With GGA-PBE, we obtain for TiNb3Co4 in P4/mmm (-1% biaxial strain in the (001) plane) a strain normal to the (001) plane of 1.160 %.
Calculations on orthorhombic NaNbV2O8 in Pmmn, #59 with PBE+U yield a net magnetic moment of 0.00 μB/atom.
Calculations on monoclinic Bi2Sb4Se2Te7 in Cm, #8 ((100) plane strained biaxially by -1.5%) with PET-MAD-S 1.6+D3(BJ) (machine-learned potential) yield a volume of 31.5 Å³/atom.
With GGA-PBEsol, we obtain for ZrN in P63/mmc (+1% uniaxial strain along [0001]) a lattice constant a of 3.157 Å, a lattice constant c of 5.492 Å, a density of 7.374 g/cm³, a mean distance to the nearest neighbour of 2.282 Å, a shortest distance from N to its first shell of neighbours of 2.282 Å and a longest distance from N to its first shell of neighbours of 2.282 Å. Experiment gives unstrained ZrN (B1, Fm-3m) a density of 7.3 g/cm³ (X-ray).
Calculations on Mg3FeB8 in Cmmm with PET-OMat-S (machine-learned potential) yield a shear modulus (Hill average) of 137.2 GPa, a Young's modulus (Hill average) of 321.2 GPa, a Poisson's ratio (Hill average) of 0.170, a longitudinal speed of sound in a polycrystal of 10.17 km/s, a transverse speed of sound in a polycrystal of 6.412 km/s and an elastic Debye temperature of 1013 K.
Calculations on monoclinic SiC in C2/c, #15 with RPBE yield a volume of 11.2 Å³/atom. In experiments on SiC (R3m), the volume is 10.34 Å³/atom (diffraction).
Calculations on monoclinic NaLiBi2Hf4O12 in Pm, #6 with MACE-MPA-0 (machine-learned potential) yield a lowest optical phonon at the zone centre (negative if imaginary) of 39.87 cm⁻¹.
With r2SCAN meta-GGA, we obtain for Sr2ZrSnO6 in I4/m a density of 5.855 g/cm³, a mean distance to the nearest neighbour of 2.174 Å, a lattice constant a of 5.742 Å, a lattice constant c of 8.277 Å and a shortest distance from Sn to another atom of 2.058 Å.